FeNi2Ga [P4/mmm]
functional: SevenNet-l3i5 (machine-learned potential)
volume: 12 Å^3/atom

vacancy-ordered double perovskite rubidium hexachloroplatinate(IV) [No. 225], (001)-plane biaxial strain: +1%, cell clamped out of plane
functional: evGW0@r²SCAN
calculated band gap: 4.9 eV

CoCr2Se4 [No. 12], biaxially strained by +3% in the (001) plane
functional: PBEsol
magnetic moment per atom: 1.0 Bohr magnetons per atom

Mg4La4Li3CdIn4 [P-43m]
functional: PBEsol
remark: without LO-TO splitting
highest optical phonon frequency at Γ: 270 cm-1

WCo2Rh [No. 139], pressurized to 5 GPa
functional: LDA
density of states N(E) averaged over approximately E_F ± 0.4 eV: 1.577 states/eV per atom
maximum spin magnetic moment on a single atom: 0.147 Bohr magnetons

BaYPdNiO5 [P4mm], on the lattice of BaYCuNiO5
functional: PBEsol
density of states N(E) averaged over approximately E_F ± 0.2 eV: 0.263 states/eV per atom

manganese silicon nitride [No. 194]
functional: MS2
remark: not the ground state
density of states N(E) averaged over approximately E_F ± 0.2 eV: 0.093 states/eV per atom
spin polarization near the Fermi level: 81.08 %
maximum spin magnetic moment on a single atom: 2.693 Bohr magnetons

BaCu2O2 [I41/amd]
functional: SevenNet-l3i5 (machine-learned potential)
volume: 17 Å^3/atom
measured: volume 16.48 Å³/atom (diffraction)

TlInCl6 [C2], -1.2% biaxial strain in the (001) plane
functional: r²SCAN+D3(BJ)
volume: 27 Å^3/atom

PdIn2Br4Cl2 [I4/mmm], -0.5% uniaxial strain along [001]
functional: PBEsol
elastic strain energy: 0.039 meV per atom
uniaxial stress σ (positive in tension): -0.059 GPa

Si3GeSn2 [No. 156], biaxially strained by -1% in the (0001) plane
functional: HSE06
calculated band gap: 0.0 eV

Ni4HfSi3 [No. 35]
functional: HSE06
remark: doubtful: it relaxed to a cell whose proportions differ from the given one's by over 8%
formation enthalpy: -0.4 eV atom⁻¹

SrZn2Sb2 [No. 164], under uniaxial strain of +2.4% in the [1-100] direction
functional: PBEsol
calculated band gap: 0.0 eV
measured: unstrained SrZn2Sb2 (P-3m1): band gap 0.27 eV (polycrystal, thermal gap from the Seebeck maximum)

SnGeSeTe [No. 160]
functional: rVV10
calculated E_g^dir: 0.472 eV

Nb2Ir3Zn [No. 123]
functional: MACE-MPA-0 (machine-learned potential)
K_0: 231 GPa

MgCdPbSnTe4 [No. 10]
functional: MACE-MPA-0 (machine-learned potential)
formation enthalpy: -0.5 eV atom⁻¹